Simulation summary

C13H16Ru (P-1), at 2 GPa by r2SCAN+D3(BJ) -> lowest optical phonon frequency at Γ (imaginary shown as negative) 50.96 1/cm
CuCNS (P63mc, hexagonal), -4.5% strain along [11-20], no Poisson relaxation by HSE -> theoretical band gap Eg 3.26 eV; vs expt.: unstrained CuCNS (P63mc): band gap 3.6 eV
La4BiS7 (P-4m2, tetragonal), at a pressure of 1 GPa by GGA-PBEsol -> volume 22.8 Å3/atom
Ni3PdSn3 (Cm, monoclinic) by r²SCAN -> electronic density of states near the Fermi level (within about 0.2 eV) 0.586 states/eV per atom